Compound; Symmetry; System; Method; Remark; Highest zone-center phonon [cm⁻¹]; expt.
HgCN2; P21/c; -2.4% uniaxial deformation along [001]; r2SCAN+rVV10; without LO-TO splitting; 2105; -
SnO2; P21; -; DFT (PBEsol); without LO-TO splitting; 892; SnO2 (P42/mnm): highest zone-centre phonon = 781 cm⁻¹ (Raman)